According to linear response in r2SCAN, Cu3Ga (I4/mmm, no. 139) has an electron-phonon coupling constant λ of 0.30. At the r2SCAN meta-GGA level, Ba2S3 (P21/c, no. 14) shows a bulk modulus of 34 GPa. At the r2SCAN meta-GGA level, ZrTiC (C2/m, no. 12) shows a ρ of 5.48 g/cc, an energy relative to competing phases of 49 meV atom⁻¹, a cohesive energy per atom of 6.69 eV atom⁻¹ and a DOS at E_F of 0.65 per eV per atom. Experimentally, CdGeP2 (I-42d) has a hole mobility of 25 cm²/(V s) (295 K). At the AMSET without the carriers' screening of phonons (r2SCAN's bands fitted to HSE06's, with spin-orbit coupling) level, chalcopyrite CdGeP2 (I-42d, no. 122) shows an AMSET-calculated hole mobility μ_h at 300 K of 438 cm2/V·s, a (S²σ)_max for hole doping (AMSET, T = 300 K) of 13.3 μW/(cm K²), a p-type Seebeck coefficient S (10¹⁹ cm⁻³, 300 K, AMSET) of 191 μV/K, a maximum p-type thermoelectric figure of merit at 300 K (assumed κ_L) of 0.22, a second-best-axis μ_p at 300 K computed with AMSET of 290 cm2/V·s and a hole POP scattering rate at 300 K (undoped crystal) of 11.0 per ps. At the r2SCAN meta-GGA level, a (11-23)-oriented surface of Cu2HfGa (P63/mmc, no. 194) shows a surface energy γ of 2.01 J/m^2. According to r2SCAN meta-GGA, Sc3AuN (Imma, no. 74) has a ΔH_f of -1.33 eV atom⁻¹. At the r2SCAN meta-GGA level, a (110)-oriented surface of A15 Nb3Ir shows a surface energy γ of 2.92 J/m^2. At the r2SCAN+U level, NaCuO (I4/mmm, no. 139) shows a modulus of rigidity of 24 GPa and an elastic modulus (E) of 62 GPa.